DFT results

LC-ωPBE gives Cs2Ag2TiS4 (P42/mcm) (on the r2SCAN+rVV10 structure) a theoretical bandgap energy of 6.88 eV. When it is measured, the optical gap is 2.44 eV (at an unstated temperature, from optical measurements).
GGA-PBEsol gives RbFeMo2O8 (P-3m1) a theoretical bandgap energy of 1.02 eV.
B3LYP predicts that cubic ZrC has a theoretical bandgap energy of 0.00 eV.
r²SCAN0 predicts that CsBi3Se5 (Pnma) has a theoretical bandgap energy of 2.24 eV.
r²SCANh gives LiCaAlF6 (LiCAF) a theoretical bandgap energy of 9.92 eV. As measured, it has a band gap of 12.65 eV (single crystal, synchrotron VUV reflection and luminescence excitation spectra).
B3LYP predicts that claudetite (As2O3) (on the r2SCAN+rVV10 structure) (remark: it relaxed far from the starting structure) has a theoretical bandgap energy of 5.47 eV. When it is measured, the band gap is 4.0 eV (monoclinic).
PBE0 gives jalpaite Ag3CuS2 a theoretical bandgap energy of 1.69 eV. Experimentally, it has a band gap of 1.05 eV (tetragonal, 298 K, direct, approximate value).
BEEF-vdW gives Tb3Fe5O12 (Ia-3d) (remark: 4f levels left out) a theoretical bandgap energy of 0.90 eV.
B3LYP predicts that yellow-phase CsSnI3 has a theoretical bandgap energy of 3.24 eV.
r²SCAN-L predicts that γ-Si3N4 (Fd-3m) has a theoretical bandgap energy of 3.75 eV. In the lab, Si3N4 (Fd-3m) shows a band gap of 4.8 eV (cubic spinel, powder, soft X-ray absorption and emission spectroscopy).
DD-RSH-CAM with spin-orbit coupling gives LaPO4 (P21/c) (on the r2SCAN structure) a theoretical bandgap energy of 9.53 eV. Measurements on LaPO4 (P21/c) find a band gap of 8.7 eV.
mBJ gives tetragonal TlSe (on the r2SCAN+rVV10 structure) a theoretical bandgap energy of 0.32 eV. When it is measured, the band gap is 0.74 eV (298 K).
r²SCAN0 gives Na2Ti2As2O (I4/mmm) a theoretical bandgap energy of 0.00 eV.
r²SCANh predicts that livingstonite HgSb4S8 has a theoretical bandgap energy of 2.17 eV. When it is measured, the band gap is 1.68 eV.
B3LYP predicts that double perovskite Ba2EuSbO6 has a theoretical bandgap energy of 3.50 eV.
r²SCAN0 predicts that K2NiF4-type Ba2ZrS4 (on the r2SCAN+rVV10 structure) has a theoretical bandgap energy of 2.26 eV.